DFT results

Crystal	Symmetry	Case	Method	Remark	Result	expt.
NbS2F2	P-1	neutral S interstitial, 30-atom cell	r2SCAN+D3(BJ)	-	calculated widest gap near the Fermi level 1.584 eV; calculated gap between filled and empty levels 1.584 eV	-
NbPd(110) surface	#123	9.8 Å thick film	LDA	doubtful: it includes the strain energy of another functional's geometry	surface energy 2.83 J/m²	-
Zr3CoPtNiAl3	P3	neutral O interstitial, 27-atom cell	LDA	-	density of states within about 0.4 eV of the Fermi level 0.527 states/eV per atom	-
monoclinic wolframite NbO4Sc(110) surface	-	3.7 Å thick film	GAM	doubtful: it includes the strain energy of another functional's geometry	surface energy 0.95 J/m²	-
CrB-type AlHf(110) surface	-	12.3 Å thick film	PBEsol	-	surface energy 2.30 J/m²	-
AuLa2Mg4Ni	#38	-	HSE06	-	density of states within about 0.4 eV of the Fermi level 0.480 states/eV per atom	-
BaCa2Au2	Cmc21	(110) surface, 8.3 Å film	WC	doubtful: it includes the strain energy of another functional's geometry	surface energy 0.66 J/m²	-
F6SrZn2	#12	V_Zn⁰, supercell size: 36 atoms, reference: pure elements	r2SCAN	-	formation energy 8.24 eV	-
Cu5Pd(100) surface	#65	5.5 Å thick film	optB88-vdW	-	density of states within about 0.2 eV of the Fermi level 0.313 states/eV per atom	-
CaCoTeO6	P312	-	PBEsol	-	density of states within about 0.4 eV of the Fermi level 0.429 states/eV per atom; spin polarisation near the Fermi level -75.13 %; largest spin moment on one atom 0.685 μB	-
Ga2Ta3Zr	#42	Hf_Ta (next to 4 Ga, 8 Ta and 3 Zr), on 1 of 18 sublattice sites	r2SCAN	-	density of states within about 0.4 eV of the Fermi level 0.445 states/eV per atom	-
TaNbSi3C5	P3m1	Hf substituting for Ta, 1 in 4	r2SCAN	-	density of states within about 0.4 eV of the Fermi level 0.287 states/eV per atom	-
Ag2Sr3	#148	V_Ag⁰, silver-rich, 30 atoms/cell	vdW-DF-C09	doubtful: it includes the strain energy of another functional's geometry	formation energy 1.03 eV	-
LaMg2Zn4	#139	La_i⁰, supercell size: 28 atoms, reference: pure elements	rMS-RPBEl	doubtful: it includes the strain energy of another functional's geometry	formation energy 5.24 eV	-
RuNi4Al5	C2/m	-	PBEsol	-	density of states within about 0.2 eV of the Fermi level 0.490 states/eV per atom	-
Y3Cu2Al	P4/mmm	(110) surface, 9.7 Å film	HSE06	-	density of states within about 0.2 eV of the Fermi level 0.627 states/eV per atom	-
SnGeSe4	P2/m	sheet, 2 layers	r2SCAN+D3(BJ)	-	electron affinity 5.71 eV	-
Al2Cd9O24Zn13	#157	middle impurity pair	PET-OMat-S (machine-learned potential)	doubtful: the cells may differ in a second way, such as a distortion that only some of them made, so their differences needn't come from the stated change	interaction energy of the pair (negative for attraction) 0.671 eV	-
L21 AlCo2Ta(110) surface	-	8.3 Å thick film	PBEsol	-	surface energy 2.41 J/m²	-
AgCNS	#15	Se_S, on 1 of 8 sublattice sites	HSE06	-	calculated widest gap near the Fermi level 3.472 eV; calculated gap between filled and empty levels 3.472 eV	AgCNS (C2/c): band gap 3.4 eV (powder, nanostructure, diffuse reflectance)
Al4AsGa3P6	#8	Pb_Ga (site 1 of 3), on 1 of 9 sublattice sites	r2SCAN	-	lattice constant a 17.04 Å; lattice constant b 3.915 Å; lattice constant c 9.592 Å; mean distance from the doped site to its 4 nearest neighbours 2.672 Å; change in volume per atom 2.084 %	-
Co3Ge3Ti2W	#38	-	MACE-MPA-0 (machine-learned potential)	-	lowest optical phonon at the zone centre (negative if imaginary) 77.46 cm⁻¹	-
MnAu2Ag6	C2/m	(001) surface, 12.1 Å film	HSE06	-	calculated band gap 0.00 eV	-
Ca2MgS3(001) surface	#71	11.6 Å thick film	HISS	-	ionization energy 5.14 eV	-
Nb5Sn(100) surface	#65	4.6 Å thick film	r2SCAN	-	calculated band gap 0.00 eV	-
C5Ta2WZr2(100) surface	#12	13.8 Å thick film	r2SCAN	-	work function 4.26 eV	-
CuTi2Te4	I41/amd	Ag substituting for Cu, 1 in 4	HISS	doubtful: the cells may be in different spin or electronic states, so their differences needn't come from the stated change	net spin moment of the cell 4.773 μB; largest spin moment on one atom 0.972 μB	-
HgTe3Zn2	#9	-	r2SCAN+SOC	-	calculated band gap 0.63 eV	-
NbTa2W3	#12	Mo_Ta (site 2 of 3), on 1 of 12 sublattice sites	rMS-RPBEl	-	density of states within about 0.4 eV of the Fermi level 0.662 states/eV per atom	-
As3CrMoP	#8	-	rMS-RPBEl	-	density of states within about 0.4 eV of the Fermi level 0.371 states/eV per atom	-
Ga2MgSrZn	#119	-	LDA	-	density of states within about 0.4 eV of the Fermi level 0.416 states/eV per atom	-
BiFrNa2(010) surface	#59	7.6 Å thick film	r2SCAN	-	calculated smallest direct gap 0.511 eV	-